Simulation summary

rhombohedral La₆Mn₄O₇P₄ in R3̄m, No. 166
functional: r²SCAN
mass density: 5.61 g/cm³
decomposition energy ΔEd (compound minus competing phases): 58 meV atom⁻¹
atomisation energy per atom: 5.85 eV atom⁻¹

NaNpF6 in Fm-3m
functional: r²SCAN
remark: the magnetic order is undecided
maximum local magnetic moment: 1.77 μ_B
saturation magnetization: 0.14 T
min(E_non-FM) − EFM: 0.0 meV per magnetic atom

orthorhombic chromium(II) chloride in Immm, No. 71
functional: r2SCAN+U+rVV10
maximum local magnetic moment: 3.39 μ_B
saturation magnetization: 0.00 T
min(E_non-FM) − EFM: -16 meV per magnetic atom
expt.: CrCl2 (Pnnm): ordered moment 3.68 μB (for Cr, 4.2 K)

tetragonal Ba₂Pt₄Si in I4̄m2, No. 119
functional: r²SCAN
ΔHf: -0.8 eV atom⁻¹

ThCr2Si2-type As₂BaRu₂ in I4/mmm, No. 139
functional: r²SCAN
mass density: 7.57 g/cm³
atomisation energy per atom: 4.89 eV atom⁻¹
electronic density of states at the Fermi level N(EF): 0.34 per eV per atom

tetragonal CsCuF₄ in I4/mcm, No. 140, no spin
functional: r²SCAN
mass density: 3.84 g/cm³
atomisation energy per atom: 3.49 eV atom⁻¹

tetragonal Bi₂InPd₂ in I4/mmm, No. 139
functional: r²SCAN
magnetization M: 0.0 Bohr magnetons per atom

monoclinic ordered Rb₀.₅K₀.₅GeCl₃ in Pc, No. 7
functional: HISS
theoretical electronic band gap at the HISS level: 3.82 eV
theoretical excess of the smallest direct bandgap over the fundamental bandgap at the HISS level: 0.00 eV

post-perovskite NaZnF3 in Cmcm
functional: r²SCAN
mass density: 4.28 g/cm³
decomposition energy ΔEd (compound minus competing phases): 13 meV atom⁻¹
atomisation energy per atom: 3.79 eV atom⁻¹

trigonal Ir₂MoO₆ in P312, No. 149
functional: r²SCAN
electronic dielectric permittivity εel (r2SCAN meta-GGA): 17.35

cubic Laves phase LuAl2 in Fd-3m
functional: r²SCAN
bulk elastic modulus: 91 GPa

rhombohedral CsMnO₄V in R3̄m, No. 166
functional: r2SCAN+U
ΔHf: -2.3 eV atom⁻¹

monoclinic lithium vanadium pyrophosphate in P2₁, No. 4
functional: r2SCAN+U
maximum local magnetic moment: 1.55 μ_B
saturation magnetization: 0.18 T
min(E_non-FM) − EFM: 1 meV per magnetic atom

rhombohedral F₆PdSr in R3̄, No. 148
functional: r2SCAN+rVV10
magnetization M: 0.0 Bohr magnetons per atom

tetragonal silica in I4/mcm, No. 140
functional: r²SCAN
magnetization M: 0.0 Bohr magnetons per atom

V3Mo3Si2 in R32
functional: r²SCAN
mass density: 7.58 g/cm³
atomisation energy per atom: 5.54 eV atom⁻¹
electronic density of states at the Fermi level N(EF): 0.38 per eV per atom

Ni2Sn3As3 in R-3, no spin
functional: r²SCAN
mass density: 7.00 g/cm³
atomisation energy per atom: 3.61 eV atom⁻¹
electronic density of states at the Fermi level N(EF): 0.25 per eV per atom

cubic Al₂NiPt in Fm3̄m, No. 225
functional: GGA-PBE
volume per atom: 14 Å3/atom

ScVN2 in R-3m
functional: HSE06
theoretical VBM–CBM gap: 1.1 eV

HgTe in Pm-3n
functional: r2SCAN+rVV10
modulus of elasticity in shear: 4 GPa
E-modulus: 12 GPa
expt.: HgTe (F-43m): shear modulus 14.6 GPa (290 K, Hill average from single-crystal stiffnesses), Young's modulus 39.4 GPa (290 K, Hill average from single-crystal stiffnesses)

vacancy-ordered double perovskite rubidium hexabromoplatinate in Fm3̄m, No. 225
functional: r2SCAN+rVV10
magnetization M: 0.0 Bohr magnetons per atom

tetragonal Ga₂SrTe₄ in I4̄, No. 82
functional: r2SCAN+rVV10
volume per atom: 34 Å3/atom
expt.: Ga2SrTe4 (Cccm): volume 32.54 Å³/atom (diffraction)

hexagonal Fe₃HfIr₈ in P6̄2m, No. 189
functional: r²SCAN
ΔHf: -0.2 eV atom⁻¹

trigonal Bi₂Cl₃Cs₃I₆ in P3̄m1, No. 164
functional: r²SCAN
ΔHf: -1.3 eV atom⁻¹

triclinic CaCoMnO₅ in P1̄, No. 2, element: Li
functional: r2SCAN+U
average binding energy of interstitial Li: 3.57 eV atom⁻¹
average Li intercalation voltage: 3.57 V
volume increase of the Li-filled structure relative to the unfilled host: 2.5 %
number of Li atoms inserted per formula unit: 0.5
decomposition energy after filling with lithium (negative if stable): 27 meV atom⁻¹

monoclinic FeK₄Ni₃O₈ in P2, No. 3
functional: r2SCAN+U
mass density: 3.72 g/cm³

cubic AuBiCs₆F in F4̄3m, No. 216
functional: r²SCAN
maximum local magnetic moment: 0.04 μ_B
saturation magnetization: 0.03 T
min(E_non-FM) − EFM: 152 meV per magnetic atom

primitive tetragonal B₄LuRh₄
functional: GGA-PBE
magnetization M: 0.0 Bohr magnetons per atom

tetragonal sodium orthosilicate in I4̄, No. 82
functional: r²SCAN
mass density: 2.25 g/cm³
decomposition energy ΔEd (compound minus competing phases): 165 meV atom⁻¹
atomisation energy per atom: 4.37 eV atom⁻¹
expt.: Na4SiO4 (β (low temperature)): density 2.58 g/cm³

NaGaIrO5 in C2/c
functional: r2SCAN+rVV10
ΔHf: -1.4 eV atom⁻¹

Cs2CuFeBr6 in I4/mmm, element: Fe
functional: PBEsol+U+V (U and V by linear response)
fundamental gap from Hubbard-corrected PBEsol (PBEsol+U+V): 0.41 eV

orthorhombic barium aluminate in P2₁2₁2₁, No. 19
functional: r²SCAN
ΔHf: -3.3 eV atom⁻¹
expt.: BaAl2O4 (P63): formation enthalpy -557.88 kcal/mol, or -3.456 eV/atom (298 K)